First-principles data

Cu3PSe4 (space group Pmn21), Pb substituting for P, 1 in 4
functional: HLE17
calculated width of the largest electronic gap close to EF: 0.216 eV
calculated electronic gap between occupied and empty levels: 0.000 eV
experiment: undoped Cu3PSe4 (Pmn21): band gap = 1.35 eV (optical band gap)

ZrPdIn2 (space group Cmcm), (110) surface, 8.1 Å thick
functional: HSE06 hybrid DFT
remark: doubtful: it includes the strain energy of another functional's geometry
surface energy per unit area: 1.50 J/m²

MgCd2ZnS4 (space group R3m), (11-20) surface, 6.0 Å film
functional: HSE06 hybrid DFT
E_vac − E_CBM: 3.42 eV

Pb5SnS6 (space group C2/m), (010) surface, 12.5 Å thick
functional: HSE06 hybrid DFT
ionization energy: 4.48 eV